Simulation summary

Crystal  Space group  Case  experiment  Method  Remark  Result
Bi4SbO4Br  C2/m  -  -  MACE-MPA-0 (machine-learned potential)  -  bulk modulus 67 GPa
CuAu-ordered GaP0.5As0.5  -  -1% biaxial strain in the (001) plane  -  GFN1-xTB (tight binding)  -  lowest optical phonon at the zone centre (negative if imaginary) 74.30 cm⁻¹
La3Ga2Al2Cl  Cm  -0.8% uniaxial strain along [010]  -  PBEsol  -  volume 23.4 Å³/atom
In2Ga2SSe3  P3m1  -3% uniaxial strain along [11-20], other dimensions held  -  SevenNet-0+D3(BJ) (machine-learned potential)  -  energy relative to the unstrained cell 5.527 meV/atom; uniaxial stress, positive in tension -2.299 GPa
InGaAl2SbAs3  Amm2  -  -  MACE-MPA-0 (machine-learned potential)  -  bulk modulus 60 GPa
WGePt  Amm2  -  -  WC  doubtful: it includes the strain energy of another functional's geometry  formation energy 0.04 eV/atom
TiMoRhCo  Pmmm  at 7.5 GPa  -  PBE  -  lattice constant a 3.706 Å; lattice constant b 3.660 Å; lattice constant c 3.971 Å; density 9.425 g/cm³; mean distance to the nearest neighbour 2.604 Å; mean distance from the Ti site to its 12 nearest neighbours 2.673 Å
FeNiO2F2  Pc  -  -  PBE+U  -  formation energy -1.74 eV/atom
CsKAgBiBr6  F-43m  +2.25% biaxial strain in the (110) plane, other dimensions held  -  PBEsol  -  calculated band gap 1.12 eV
alpha-quartz silica  P3_221  -2% uniaxial strain along [0001]  -  non-SCC DFTB (tight binding)  -  energy relative to the unstrained cell 1.048 meV/atom; uniaxial stress, positive in tension -1.397 GPa
hafnium carbide  Fm-3m  on the lattice of HfN  unstrained HfC (Fm-3m): Poisson's ratio = 0.166 (polycrystal, 95% dense, 298 K); unstrained HfC (NaCl type, Fm-3m): Debye temperature = 552 K (from elastic constants)  PBE  -  Poisson's ratio (Hill average) 0.225; longitudinal speed of sound in a polycrystal 6.686 km/s; transverse speed of sound in a polycrystal 3.984 km/s; elastic Debye temperature 579.1 K
WS2  P63/mmc  +3% biaxial strain in the (0001) plane  unstrained WS2 (P63/mmc): volume = 17.68 Å³/atom (diffraction)  PET-MAD-S 1.6+D3(BJ) (machine-learned potential)  -  volume 18.9 Å³/atom
SnSbCl  P3m1  -  -  LDA  -  volume 28.3 Å³/atom
RuNi  P4/mmm  -  -  WC  -  density of states within about 0.2 eV of the Fermi level 1.377 states/eV per atom; mean Fermi velocity 3.699 10⁵ m/s
SnSi11  P3m1  -  -  SevenNet-l3i5 (machine-learned potential)  -  shear modulus (Hill average) 41.41 GPa; Young's modulus (Hill average) 106.1 GPa; elastic constant C11 140.9 GPa; elastic constant C12 53.54 GPa; elastic constant C13 47.87 GPa; elastic constant C33 146.9 GPa
c-boron arsenide  -  -  band gap = 1.82 eV (cubic (zinc blende), single crystal, 300 K, UV-visible absorption)  HSE06@PBE  -  calculated band gap 1.86 eV